(010)-oriented monoclinic MgAg2GeO4 surface (space group Pc, No. 7) | DFT-r2SCAN | surface energy γ 0.78 J/m2
rhombohedral ZrHfPb2O6 (space group R3, No. 146) | DFT-HSE06 | theoretical min. direct gap 4.10 eV
hexagonal Li2Te (dilithium telluride) (space group P63/mmc, No. 194) | diffusion Monte Carlo on cohesion (with LDA's fixed nodes) | DMC cohesive energy 3.00 eV/atom [observed: Li2Te (Fm-3m): cohesive energy = 2.97 eV per atom (heats of formation)]
monoclinic ZrHf3N (space group Cm, No. 8) | DFT-r2SCAN | bulk elastic modulus 137 GPa
cubic BeZn3Te4 (space group P-43m, No. 215) | DFT-HSE06 | theoretical min. direct gap 2.81 eV
Co2CuGe2 (space group Pmma) | DFT-r2SCAN | magnetization M 0.18 μ_B/atom
Au8Cd (space group I4/mmm) | DFT-r2SCAN | calculated density 17.56 g/cc | formation energy ΔE_cp relative to the most competing phases -1 meV atom⁻¹ | cohesive energy 3.23 eV/atom | density of states at the Fermi energy 0.30 per eV per atom
cubic AgNi4Sc (space group F-43m, No. 216) | DFT-r2SCAN | magnetization M 0.21 μ_B/atom
B2 cobalt monoaluminide | DFT-r2SCAN | atomic volume 11.4 Å³ per atom
monoclinic MnMgNa2O4 (space group P2/c, No. 13) | r2SCAN+U | reduction limit V_red (vs. Li) 1.60 V | Li capacity of the first reduction step 142 mAh/g
cubic TiHf3N4 (space group Pm-3m, No. 221), double counting: following, bands: pbesol, kelvin: 600 | PBEsol+DMFT at 600 K, paramagnetic | DMFT-calculated electronic gap of the paramagnet 0.0 eV | m*/m_DFT from DMFT 1.16 | Sommerfeld parameter γ per f.u. in dynamical mean-field theory (DMFT) 8.1 mJ/(mol K²) | long-time local moment from DMFT 0.19 μB | DMFT instantaneous local magnetic moment 1.473 μB
β-sodium metagallate | DFT-r2SCAN | calculated density 3.95 g/cc | formation energy ΔE_cp relative to the most competing phases -118 meV atom⁻¹ | cohesive energy 4.46 eV/atom [observed: density = 3.91 g/cm³ (β-NaFeO2 type)]
Ni5O6 (space group C2/m), (10-1) surface | DFT-r2SCAN | VBM depth below vacuum 5.28 eV
cubic ZnZrF6 (zinc fluorozirconate) (space group Fm-3m, No. 225) | DFT-r2SCAN | shear modulus 33 GPa | Young's modulus 89 GPa
Ti3Pd5 (space group P4/mmm) | DFT-r2SCAN | calculated density 9.14 g/cc | formation energy ΔE_cp relative to the most competing phases -2 meV atom⁻¹ | cohesive energy 4.95 eV/atom | density of states at the Fermi energy 0.57 per eV per atom
(118)-oriented tetragonal Al2Au7Li surface (space group I4/mmm, No. 139) | DFT-r2SCAN | surface energy γ 0.91 J/m2
monoclinic Ca2MgB2O6 (space group C2/m, No. 12) | DFT-HSE06 | theoretical min. direct gap 6.30 eV
Cs3YF6 (space group I4/mmm) | diffusion Monte Carlo on cohesion (with LDA's fixed nodes, against r2SCAN) | cohesive energy correction ΔE_coh from diffusion quantum Monte Carlo 0.07 eV/atom
rhombohedral Ni4YO8 (space group R-3m, No. 166) | DFT-r2SCAN | atomic volume 11.6 Å³ per atom
LiSiBO4 (space group I-4), compare: elements | RPBE | RPBE equilibrium volume 10.02 Å³ per atom | RPBE formation energy -2.412 eV/atom [observed: volume = 9.29 Å³/atom (diffraction)]
CuTaF6 (space group P42/mcm) | r2SCAN+rVV10 | formation energy -2.90 eV/atom
rhombohedral CuGdO2 (space group R-3m, No. 166) | DFT-r2SCAN | bulk elastic modulus 123 GPa
tetragonal Co3Rb8O8 (space group I-4, No. 82) | DFT-r2SCAN | theoretical min. direct gap 0.63 eV | theoretical E_gap with SO coupling 0.63 eV
tetragonal Co3Fe13 (space group P4/mmm, No. 123) | DFT-r2SCAN | bulk elastic modulus 193 GPa